compound, symmetry, system, theory, remark, result, lab value
BaMgZrSe4 (barium magnesium zirconium selenide), No. 125, -, r2SCAN, -, formation enthalpy -1.70 eV per atom, -
LaYPt2, Amm2, +0.8% biaxial strain in the (001) plane, HSE06, -, mean atomic volume 23.9 Å³ per atom, -
CaZn5Te6 (calcium zinc telluride), No. 156, -, r²SCANh, -, calculated electronic band gap 2.16 eV, -
Eu2Fe4AsP3, Amm2, -, PET-OMat-S (machine-learned potential), without LO-TO splitting, ω_max(Γ) 403 1/cm, -
alpha-Bi2SeO5, -, +1.5% biaxial strain in the (001) plane, r²SCAN+D3(BJ), -, mean atomic volume 16.2 Å³ per atom, "unstrained Bi2SeO5 (Aem2): volume = 15.91 Å³/atom (293 K, diffraction)"
Cr6O, P-31m, -, PET-MAD-S 1.6 (machine-learned potential), without LO-TO splitting, ω_max(Γ) 605 1/cm, -
L1₂-ordered Pt3Ag, -, +2% uniaxial strain along [110], PET-OMat-S (machine-learned potential), -, "E_strained − E_unstrained 2.794 meV atom⁻¹; σ (uniaxial, tension positive) 2.649 GPa", -
Ge4SSe2Te, No. 65, -, PET-OMat-S (machine-learned potential), -, min. optical phonon freq. at Γ (imag. as negative) -111.2 1/cm, -
Ga3AlPAs3, No. 25, +1% biaxial strain in the (001) plane, GFN1-xTB (tight binding), -, E_strained − E_unstrained 1.189 meV atom⁻¹; mean biaxial stress (tension positive) 0.824 GPa, -
LaScSe3, Pnma, -, PBEsol, -, calculated E_g (direct) 1.178 eV, -
CuAu-type CuGaS2, -, -, HSE06, -, calculated electronic band gap 1.79 eV, "CuGaS2 (I-42d): band gap = 2.35 eV (powder, 295 K, diffuse reflectance)"
KLi2BiS4 (potassium lithium bismuth sulfide), No. 121, -, PBEsol, doubtful, average high-frequency dielectric constant 6.059; directionally averaged long-wavelength refractive index 2.462, -
Ba2LuAsO6, No. 225, -, MACE-MPA-0 (machine-learned potential), -, bulk modulus B 139 GPa, -
Y-Hf-Pd-Cu compound YHfPdCu, No. 216, -, SevenNet-0 (machine-learned potential), -, arithmetic mean of the Voigt and Reuss shear moduli 24.23 GPa; E_Hill 67.38 GPa; c11 126.2 GPa; c12 90.59 GPa; c44 29.77 GPa; isotropic Poisson ratio (VRH) 0.390, -
Ta2AsP, No. 8, -, r²SCAN+rVV10, -, mean atomic volume 16.4 Å³ per atom, -
Tl2CdPbBr6 (thallium cadmium lead bromide), No. 146, -, r2SCAN, -, min. optical phonon freq. at Γ (imag. as negative) 29.52 1/cm; average high-frequency dielectric constant 4.340; directionally averaged long-wavelength refractive index 2.083; extraordinary minus ordinary refractive index -0.050, -